Simulation summary

When Ta$_{3}$CN$_{2}$ (Amm2) is calculated with PET-MAD-S 1.6 (machine-learned potential), the atomic volume is 11.7 Å³/atom. We ran DFT (LDA) on α-cadmium sulfate and found that its atomic volume is 11.8 Å³/atom. Experiment gives CdSO4 (Pmn21) a volume of 12.12 Å³/atom (diffraction). We ran SevenNet-0+D3(BJ) (machine-learned potential) on cubic perovskite YAlO$_{3}$ and found that its atomic volume is 10.1 Å³/atom. In the lab, YAlO3 (P63/mmc) shows a volume of 12.34 Å³/atom (diffraction). When ordered Zr$_{0.5}$Ti$_{0.5}$Si (Pmn2$_{1}$) is calculated with DFT-PBEsol, the atomic volume is 15.9 Å³/atom. When InGaAlN$_{3}$ (P2$_{1}$) is calculated with PET-OMat-S (machine-learned potential), the atomic volume is 12.6 Å³/atom. When α-NaHg is calculated with DFT-PBE, the atomic volume is 26.6 Å³/atom. In the lab, NaHg (Cmcm) shows a volume of 25.26 Å³/atom (diffraction). We ran PBE+D3(BJ) on BiSbSeTe2 (R3m) and found that its atomic volume is 30.7 Å³/atom. When ordered ZnS$_{0.8}$Se$_{0.2}$ (R3m) is calculated with DFT-PBE, the atomic volume is 20.8 Å³/atom. When CsKSe (F$\bar{4}$3m) is calculated with DFT-PBEsol, the atomic volume is 42.8 Å³/atom. When ScGaAl2P4 (Pm) is calculated with DFT-PBEsol, the atomic volume is 21.5 Å³/atom. When chalcopyrite-type ZnSnSb$_{2}$ is calculated with PET-MAD-S 1.6 (machine-learned potential), the atomic volume is 31.4 Å³/atom. When Sc$_{2}$AlN$_{3}$ (Immm) is calculated with MACE-MPA-0 (machine-learned potential), the atomic volume is 10.5 Å³/atom. We ran PW91 on ordered Nb$_{3}$Al$_{0.5}$Ga$_{0.5}$ (Pm$\bar{3}$) and found that its atomic volume is 17.4 Å³/atom. We ran DFT-PBE on rock salt ZnO (Fm$\bar{3}$m) and found that its atomic volume is 10.2 Å³/atom. In experiments on ZnO (P63mc), the volume is 11.90 Å³/atom (298 K, diffraction). We ran DFT-PBEsol on InAlO3 (R3c) and found that its atomic volume is 10.3 Å³/atom. We ran DFT-PBE on PbCaB4C4 (#97) and found that its atomic volume is 11.7 Å³/atom.